Computed values

Calculations on rhombohedral barium titanate [#160] with DFT (PBE) yield an average volume per atom of 13.5 Å^3/atom. In the lab, it shows a volume of 12.84 Å³/atom (diffraction).

With DFT-LDA, we obtain for tetragonal HfSnO4 [#115] an average volume per atom of 10.9 Å^3/atom.